Computed values

| Formula | Symmetry | Case | Theory | Remark | Atomic volume [Å^3/atom] | experimental value |
|---|---|---|---|---|---|---|
| Au2CaSe2 | No. 164 | - | LDA | - | 22.5 | - |
| ZrKCs2OF5 | No. 107 | - | HSE06 | - | 20.6 | - |
| Sr2SeS2 | C2/m | - | r²SCAN+D4 | - | 27.0 | - |
| RuTaP | No. 216 | - | r2SCAN | - | 16.5 | - |
| Na2PdS2 | Immm | - | r²SCAN+D3(BJ) | - | 19.1 | - |
| tetragonal KN3 | I4/mcm | - | MACE-MPA-0 (machine-learned potential) | - | 17.8 | volume = 16.62 Å³/atom (diffraction) |
| MgV5 | No. 65 | - | PET-MAD-S 1.6 (machine-learned potential) | - | 14.4 | - |
| palladium monogermanide (PdGe) | No. 129 | - | PBEsol | - | 15.3 | PdGe (Pnma): volume = 15.75 Å³/atom (diffraction) |
| silica (SiO2) | No. 33 | - | r2SCAN | doubtful: two programs disagree under PBEsol | 14.7 | SiO2 (P3221): volume = 12.58 Å³/atom (298 K, diffraction) |
| CV2 | No. 164 | uniaxial strain ∥ [11-20]: -2.4% | HISS | - | 10.2 | unstrained CV2 (Pbcn): volume = 10.99 Å³/atom (diffraction) |
| NiRuSc2 | No. 123 | pressurized to 10 GPa | r2SCAN | - | 14.9 | - |
| Cu4Ni2Y | No. 139 | - | HISS | - | 13.6 | - |
| AlSnInSc | No. 2 | - | PET-OMat-S (machine-learned potential) | - | 21.8 | - |
| WScMg2S5O | No. 1 | - | r2SCAN | - | 18.5 | - |
| SnCd3Te4 | No. 121 | - | B1WC | - | 36.5 | - |
| Li2O | Fm-3m | +4.5% uniaxial strain along [111] | LDA | - | 7.8 | unstrained Li2O (Fm-3m): volume = 8.26 Å³/atom (diffraction) |
| Al4PtCuIr2 | No. 21 | - | r²SCAN+SOC | - | 13.7 | - |
| gallium(III) sulfide (Ga2S3) | No. 8 | - | r2SCAN | - | 24.2 | Ga2S3 (Cc): volume = 21.34 Å³/atom (294 K, diffraction) |
| CdMgLa10 | No. 139 | - | PBEsol | - | 32.2 | - |
| Ga5ZnMg2 | No. 65 | - | PET-MAD-S 1.6 (machine-learned potential) | - | 17.6 | - |
| Zn3MnO4 | No. 215 | - | LDA | - | 11.6 | - |
| Pd2Te2IBr3 | No. 6 | - | rev-vdW-DF2 | - | 28.2 | - |
| LaRuBiO6 | P312 | - | HSE06 | - | 14.5 | - |
| Zn2InHgAl2 | P4mm | - | optPBE-vdW | - | 20.2 | - |